DFT (PBEsol) gives monoclinic Fe$_3$CoPt$_2$ (P2/m, monoclinic) an atomic volume of 12.6 Å3/atom.
PET-OMat-S (machine-learned potential) predicts that orthorhombic Ta$_4$ReWMn$_2$ (Pmm2, orthorhombic) has a formation energy of -0.25 eV atom⁻¹.
DFT (r2SCAN) predicts that tetragonal Y$_3$ZrIr$_2$Rh$_2$ (P4mm, tetragonal) (superlattice, 2/2 stacking) has an atomic volume of 19.5 Å3/atom.
LAK gives monoclinic In$_2$SbAs (Cm, monoclinic) a theoretical band gap of 0.00 eV. As measured, InAs0.50Sb0.50 (alloy, zinc blende, F-43m) has a band gap of 0.11 eV (film, 5 K, magneto-infrared transmission).
DFT (LDA) predicts that La2AlFeO6 (Fm-3m) (1 + 1 superlattice) (remark: doubtful) has an atomic volume of 10.5 Å3/atom.
WC gives ZrTl3Cd3 (R-3m) (1 + 1 superlattice) an electronic density of states near the Fermi level (within about 0.4 eV) of 0.376 states/eV per atom.
DFT (r2SCAN) predicts that orthorhombic Li$_2$TaNbFe$_2$Sn$_2$ (Pmn2$_1$, orthorhombic) (superlattice, 2/2 stacking) has an atomic volume of 14.3 Å3/atom.
BEEF-vdW predicts that trigonal PdPt$_2$NiSiGe (P3m1, trigonal) (superlattice, 4/4 stacking) (remark: doubtful: it includes the strain energy of another functional's geometry) has a formation energy of -0.42 eV atom⁻¹.
SevenNet-l3i5 (machine-learned potential) gives cubic LiRuNiGa (F$\bar{4}$3m, cubic) a B$_0$ of 167 GPa.
DFT (r2SCAN) predicts that tetragonal ErIrGe$_3$ (I4mm, tetragonal) has an atomic volume of 19.1 Å3/atom.
DFT (PBEsol) gives Nb3Sb (Pm-3n) an electronic density of states near the Fermi level (within about 0.4 eV) of 0.744 states/eV per atom.
SCAN+rVV10 gives Zr6FeSe2 (P-62m) a formation energy of -0.74 eV atom⁻¹.